Computed values

1. hexagonal LiPd (space group P-6m2): r²SCAN + spin-orbit coupling (remark: not checked against measurements) electron-phonon coupling constant λ 0.113, λ_tr along the a axis 0.0990, transport electron-phonon coupling constant λ_tr along c 0.105, logarithmic average phonon frequency ω_log 16.5 meV
2. FeB-type TiSi: DFT (PBEsol) (remark: not checked against measurements) electron-phonon coupling constant λ 0.114, λ_tr along the a axis 0.113, transport electron-phonon coupling constant λ_tr along b 0.117, transport electron-phonon coupling constant λ_tr along c 0.112, logarithmic average phonon frequency ω_log 30.0 meV
3. cubic ordered Mg0.5Cd0.5Ag (space group Fm-3m): RPBE (remark: not checked against measurements) electron-phonon coupling constant λ 0.325, transport electron-phonon coupling constant λ_tr 0.320, logarithmic average phonon frequency ω_log 8.22 meV
4. D022 Al3Hf (space group I4/mmm), D022 structure: r²SCAN + spin-orbit coupling (remark: not checked against measurements) electron-phonon coupling constant λ 0.213, λ_tr along the a axis 0.226, transport electron-phonon coupling constant λ_tr along c 0.209, logarithmic average phonon frequency ω_log 23.7 meV
5. tetragonal Al4Ca (space group I4/mmm): DFT (PBEsol) (remark: not checked against measurements) electron-phonon coupling constant λ 0.430, λ_tr along the a axis 0.476, transport electron-phonon coupling constant λ_tr along c 0.398, logarithmic average phonon frequency ω_log 14.3 meV
6. cubic TaC: RPBE (remark: not checked against measurements; the phonons aren't converged) electron-phonon coupling constant λ 0.868, transport electron-phonon coupling constant λ_tr 1.18, logarithmic average phonon frequency ω_log 19.7 meV [measured: electron–phonon coupling constant 0.65 (rock salt, powder, by McMillan's formula, specific heat and Tc with McMillan formula)]
7. rock-salt ZrN (space group Fm-3m): RPBE (remark: not checked against measurements; the phonons aren't converged) electron-phonon coupling constant λ 0.775, transport electron-phonon coupling constant λ_tr 1.03, logarithmic average phonon frequency ω_log 28.8 meV [measured: electron–phonon coupling constant 0.6266 (by McMillan's formula)]
8. YPd2Si2 (space group I4/mmm): DFT (PBEsol) (remark: not checked against measurements) electron-phonon coupling constant λ 0.386, λ_tr along the a axis 0.440, transport electron-phonon coupling constant λ_tr along c 0.380, logarithmic average phonon frequency ω_log 16.3 meV
9. monoclinic AuAl (space group P2_1/m): RPBE (remark: not checked against measurements) electron-phonon coupling constant λ 0.424, xx component of the transport electron-phonon coupling constant λ_tr (along a) 0.422, yy component of the transport electron-phonon coupling constant λ_tr (along b) 0.462, λ_tr (zz) 0.457, logarithmic average phonon frequency ω_log 9.23 meV
10. C15 TiCr2: RPBE (remark: not checked against measurements) electron-phonon coupling constant λ 0.237, transport electron-phonon coupling constant λ_tr 0.237, logarithmic average phonon frequency ω_log 26.3 meV
11. β-MoB (space group Cmcm): r²SCAN + spin-orbit coupling (remark: not checked against measurements) electron-phonon coupling constant λ 0.582, λ_tr along the a axis 0.616, transport electron-phonon coupling constant λ_tr along b 0.576, transport electron-phonon coupling constant λ_tr along c 0.631, logarithmic average phonon frequency ω_log 30.1 meV
12. B2 PdAl: r²SCAN + spin-orbit coupling (remark: not checked against measurements) electron-phonon coupling constant λ 0.434, transport electron-phonon coupling constant λ_tr 0.523, logarithmic average phonon frequency ω_log 14.0 meV
13. hexagonal SrAu5 (space group P6/mmm): r²SCAN + spin-orbit coupling (remark: not checked against measurements) electron-phonon coupling constant λ 0.499, λ_tr along the a axis 0.521, transport electron-phonon coupling constant λ_tr along c 0.485, logarithmic average phonon frequency ω_log 6.27 meV
14. delta′-Al3Li (space group Pm-3m): RPBE (remark: not checked against measurements) electron-phonon coupling constant λ 0.390, transport electron-phonon coupling constant λ_tr 0.351, logarithmic average phonon frequency ω_log 25.2 meV
15. delta-Ni3Sb, cell chosen so that a < b: r²SCAN + spin-orbit coupling (remark: not checked against measurements) electron-phonon coupling constant λ 0.228, λ_tr along the a axis 0.266, transport electron-phonon coupling constant λ_tr along b 0.245, transport electron-phonon coupling constant λ_tr along c 0.259, logarithmic average phonon frequency ω_log 16.3 meV
16. tetragonal CaNi2P2 (space group I4/mmm): DFT (r2SCAN) (remark: not checked against measurements) electron-phonon coupling constant λ 0.283, λ_tr along the a axis 0.354, transport electron-phonon coupling constant λ_tr along c 0.251, logarithmic average phonon frequency ω_log 22.0 meV
17. NiSi (space group Pmmn), with the a axis shorter than b: DFT (PBEsol) (remark: not checked against measurements) electron-phonon coupling constant λ 0.202, λ_tr along the a axis 0.298, transport electron-phonon coupling constant λ_tr along b 0.253, transport electron-phonon coupling constant λ_tr along c 0.200, logarithmic average phonon frequency ω_log 21.3 meV
18. AlB2-type MgB2: RPBE (remark: not checked against measurements) electron-phonon coupling constant λ 0.643, λ_tr along the a axis 0.585, transport electron-phonon coupling constant λ_tr along c 0.413, logarithmic average phonon frequency ω_log 59.2 meV [measured: electron–phonon coupling constant 0.89 (polycrystal, 87.7% dense, by McMillan's formula, McMillan formula with Tc = 39 K)]
19. ZrGa2-type Al2Ti, cell chosen so that a < b: DFT (r2SCAN) (remark: not checked against measurements) electron-phonon coupling constant λ 0.178, λ_tr along the a axis 0.198, transport electron-phonon coupling constant λ_tr along b 0.193, transport electron-phonon coupling constant λ_tr along c 0.196, logarithmic average phonon frequency ω_log 28.2 meV
20. NbS (space group P-6m2): r²SCAN + spin-orbit coupling (remark: not checked against measurements) electron-phonon coupling constant λ 0.608, λ_tr along the a axis 0.682, transport electron-phonon coupling constant λ_tr along c 0.641, logarithmic average phonon frequency ω_log 23.5 meV
21. B2 OsSi: r²SCAN + spin-orbit coupling (remark: not checked against measurements) electron-phonon coupling constant λ 0.151, transport electron-phonon coupling constant λ_tr 0.145, logarithmic average phonon frequency ω_log 16.7 meV
22. half-Heusler MgPdSb: RPBE (remark: not checked against measurements) electron-phonon coupling constant λ 0.371, transport electron-phonon coupling constant λ_tr 0.370, logarithmic average phonon frequency ω_log 12.1 meV
23. L12 Al3Lu: DFT (PBEsol) (remark: not checked against measurements) electron-phonon coupling constant λ 0.262, transport electron-phonon coupling constant λ_tr 0.264, logarithmic average phonon frequency ω_log 22.7 meV
24. cubic Pt7Cu (space group Fm-3m): DFT (PBEsol) (remark: not checked against measurements) electron-phonon coupling constant λ 0.389, transport electron-phonon coupling constant λ_tr 0.391, logarithmic average phonon frequency ω_log 12.3 meV
25. tetragonal CaNi2Si2 (space group I4/mmm): RPBE (remark: not checked against measurements) electron-phonon coupling constant λ 0.323, λ_tr along the a axis 0.369, transport electron-phonon coupling constant λ_tr along c 0.324, logarithmic average phonon frequency ω_log 19.6 meV
26. C15 ZrMo2 (space group Fd-3m): RPBE (remark: not checked against measurements) electron-phonon coupling constant λ 0.282, transport electron-phonon coupling constant λ_tr 0.290, logarithmic average phonon frequency ω_log 18.2 meV
27. L12 LuGa3: DFT (r2SCAN) (remark: not checked against measurements) electron-phonon coupling constant λ 0.633, transport electron-phonon coupling constant λ_tr 0.640, logarithmic average phonon frequency ω_log 12.7 meV [measured: electron–phonon coupling constant 0.55 (cubic AuCu3-type, single crystal, by McMillan's formula, specific heat with McMillan inversion)]
28. L12 ZrIr3 (space group Pm-3m): RPBE (remark: not checked against measurements) electron-phonon coupling constant λ 0.368, transport electron-phonon coupling constant λ_tr 0.382, logarithmic average phonon frequency ω_log 15.6 meV
29. rock-salt TiN (space group Fm-3m): DFT (PBEsol) (remark: not checked against measurements) electron-phonon coupling constant λ 0.666, transport electron-phonon coupling constant λ_tr 0.916, logarithmic average phonon frequency ω_log 35.9 meV
30. CrB-type CaSi (space group Cmcm): RPBE (remark: not checked against measurements) electron-phonon coupling constant λ 0.263, λ_tr along the a axis 0.299, transport electron-phonon coupling constant λ_tr along b 0.247, transport electron-phonon coupling constant λ_tr along c 0.270, logarithmic average phonon frequency ω_log 22.2 meV
31. LiCu2Ge (space group Fm-3m): RPBE (remark: not checked against measurements) electron-phonon coupling constant λ 0.399, transport electron-phonon coupling constant λ_tr 0.395, logarithmic average phonon frequency ω_log 11.3 meV
32. ε-CoSi: DFT (r2SCAN) (remark: not checked against measurements) electron-phonon coupling constant λ 0.109, transport electron-phonon coupling constant λ_tr 0.103, logarithmic average phonon frequency ω_log 30.6 meV